First-principles data

[DFT-r2SCAN] In2Rh2O7 (Fd-3m): largest atomic moment = 0.53 μB, magnetisation = 0.19 T, size of the spin polarisation at Fermi level = 100 %, lead of parallel spins over the best other order = 27 meV per magnetic atom
[DFT-HSE06] NaLi₅Nb₂Si₈O₂₄ (No. 1): calculated band gap = 5.88 eV
[DFT-HSE06] MgTa2O6 (C2/m): volume = 12.4 Å³ per atom [experimental value: MgTa2O6 (P42/mnm): volume 11.38 Å³/atom (diffraction)]
[DFT-r2SCAN] CaIr₂SiAs (No. 129), (201) face: surface energy = 1.16 J/m²
[DFT-r2SCAN] Ni9SiTe2 (P4mm): energy of formation = -0.19 eV per atom
[DFT-r2SCAN] Ba₅Ta₂₄SiO₆₆ (No. 1): energy of formation = -3.13 eV per atom
[r2SCAN+rVV10] AgAlPo₂ (No. 122): density = 6.87 g/cm³, energy above competing phases = 41 meV/atom, cohesive energy = 3.08 eV/atom
[r2SCAN, for its lowest face] Hf2TaNbC4 (R-3m): surface energy = 1.71 J/m², work function = 3.36 eV